Computed values

[HSE06+D3] MgSb2Te4 (space group R-3m): computed direct band gap = 0.55 eV, computed electronic band gap Eg with SOC included = 0.16 eV, crystal density = 6.39 g/cm3, formation energy with respect to competing phases = 14 meV/atom
[HSE06 hybrid DFT] MgCd2SeS2 (space group Cc): computed direct band gap = 2.71 eV
[HSE06 hybrid DFT] AgCuAl2Se4 (space group I-4): computed direct band gap = 2.24 eV, computed electronic band gap Eg with SOC included = 2.19 eV
[HSE06 hybrid DFT] Cu8AuGa7O16 (space group P1): computed direct band gap = 0.69 eV
[HSE06 hybrid DFT] Y6TeO12 (space group R-3): computed direct band gap = 4.91 eV
[HSE06 hybrid DFT] AgZn2GaS4 (space group I-42m): computed direct band gap = 2.77 eV, computed electronic band gap Eg with SOC included = 2.76 eV
[HSE06 hybrid DFT] Tl2Ti3Sn(PO4)6 (space group R3): computed direct band gap = 4.18 eV, computed electronic band gap Eg with SOC included = 4.17 eV, crystal density = 4.29 g/cm3, formation energy with respect to competing phases = 0 meV/atom
[HSE06 hybrid DFT] Ra2La2O5 (space group Cmce): computed direct band gap = 4.65 eV, computed electronic band gap Eg with SOC included = 4.40 eV, crystal density = 8.27 g/cm3, formation energy with respect to competing phases = 69 meV/atom
[HSE06+D3] chalcopyrite AgInSe2: computed direct band gap = 1.00 eV, computed electronic band gap Eg with SOC included = 0.94 eV, crystal density = 5.87 g/cm3, formation energy with respect to competing phases = -18 meV/atom; vs measured: band gap = 1.18 eV, band gap = 1.2 eV (chalcopyrite, direct), density = 5.81 g/cm³ (chalcopyrite, X-ray)
[r²SCAN+rVV10] CsLiZnTe2 (space group I-4m2): computed direct band gap = 2.07 eV
[HSE06+D3] CdAlAsSe (space group R3m): computed direct band gap = 2.16 eV, crystal density = 4.98 g/cm3, formation energy with respect to competing phases = 13 meV/atom
[HSE06 hybrid DFT] Na2Y2B2TeO10 (space group P2_1/c): computed direct band gap = 5.09 eV
[HSE06 hybrid DFT] LiGe2N3 (space group Cmc21): computed direct band gap = 4.30 eV; vs measured: band gap = 4.16 eV
[HSE06 hybrid DFT] Tl2CaSe2 (space group R-3m): computed direct band gap = 1.69 eV
[HSE06 hybrid DFT] Sr3MoO6 (space group R-3): computed direct band gap = 3.91 eV
[HSE06 hybrid DFT] Y3ScO6 (space group R-3): computed direct band gap = 6.22 eV